DD-r2SCANH predicts that SiC (carborundum) (#166) has an E<sub>g</sub>^dir − E<sub>g</sub> (DD-r2SCANH) of 1.63 eV. r²SCAN predicts that Tc<sub>2</sub>Ti (#139) has a bulk modulus B of 249 GPa. r²SCAN predicts that Ba<sub>2</sub>C<sub>3</sub> (#12) has a volumetric mass density of 4.99 g/cc, a formation energy with respect to competing phases of 10 meV atom⁻¹ and a crystal binding energy relative to isolated atoms of 5.51 eV per atom. HSE06 predicts that Rb<sub>2</sub>S<sub>8</sub>Sn<sub>2</sub>Zn<sub>3</sub> (#21) has a theoretical minimum direct band gap of 2.42 eV and a theoretical band gap including spin-orbit coupling of 2.40 eV. r²SCAN gives the (10-2) surface plane of Hf<sub>9</sub>N<sub>12</sub>Sc (#12) a surface formation energy of 1.43 J/m2. In experiments on Al4C3 (R-3m), the volume is 11.42 Å³/atom (diffraction). r²SCAN predicts that rhombohedral tetraaluminium tricarbide has a V/N of 11.5 Å³ per atom. r²SCAN predicts that Al<sub>2</sub>NbSi<sub>2</sub>V (#5) has a maximum local magnetic moment of 0.89 μB, a saturation magnetization of 0.00 T, a Fermi-level spin polarization magnitude of 0.00 % and a ferromagnetic stabilization energy relative to the lowest competing magnetic order of -16 meV per magnetic atom. r2SCAN+U predicts that CuMo<sub>7</sub>O<sub>48</sub>Ta<sub>16</sub> (#1) has a bulk modulus B of 172 GPa. r2SCAN+U+rVV10 gives NaGdTi16Ge14O48 (P1) a shear modulus of 31 GPa and an elastic modulus of 78 GPa. r²SCAN predicts that GeO<sub>4</sub>Ti (#13) has a mean linear thermal expansion coefficient at 300 K within the full quasi-harmonic approximation (r2SCAN) of 6.3 ppm/K and a degree of cancellation of the positive thermal expansivity contribution by negative-γ phonon modes at T = 300 K (r2SCAN meta-GGA) of 0.00 %. r2SCAN+rVV10 gives BiGe<sub>3</sub>Th<sub>4</sub> (#221) a total magnetic moment per atom of 0.00 Bohr magnetons per atom. r²SCAN gives Lu<sub>2</sub>PbPd<sub>2</sub> (#127) a shear modulus of 31 GPa and an elastic modulus of 84 GPa. r²SCAN gives the (100) surface plane of F<sub>3</sub>H<sub>2</sub>NZn<sub>2</sub> (#31) an IP of 6.60 eV. r²SCAN gives CsN<sub>16</sub>Si<sub>8</sub>Ta<sub>3</sub>W (#187) an E<sub>f</sub> of -1.20 eV per atom. HSE06 gives Cd<sub>2</sub>OSe (#122) a V/N of 21.6 Å³ per atom. r²SCAN predicts that Mn<sub>4</sub>Se<sub>8</sub>Sn (#216) has a surface energy weighted by Wulff facet area fractions of 0.21 J/m2, an area fraction of the dominant facet family in the Wulff shape of 97 %, a flatness of the Wulff polyhedron of 1, an elongation of the equilibrium crystal shape of 1, an equilibrium crystal shape (ECS) sphericity Ψ of 0.82 and a formation energy ΔE<sub>f</sub> for a 5 nm crystallite of -0.604 eV per atom.